Computed values

Ta2Ru6Al3Zn [I4mm] | DFT-PBEsol | calculated electronic band gap: 0.00 eV
Pd3Ga2B [Pmm2] | HISS+SOC | calculated electronic band gap: 0.00 eV
MgHf3O4 [Pm-3m], lattice parameters set to MgHf3N4 values | HISS | calculated electronic band gap: 0.00 eV
CaLa2TiO6 [R-3] | DFT-HSE06 | calculated electronic band gap: 4.97 eV
LaInTe2 [R3m] | DFT-HSE06 | calculated electronic band gap: 0.95 eV
SrNbO3 [Imma] | HISS | calculated electronic band gap: 0.00 eV
Ni3In [Pm-3m] | GW (G0W0@PBEsol) | calculated electronic band gap: 0.00 eV [experimental value: Ni3In (P63/mmc): band gap = 0 eV (a metal, no gap)]
Ag2SO2 [Fdd2] | DFT-r2SCAN | calculated electronic band gap: 0.00 eV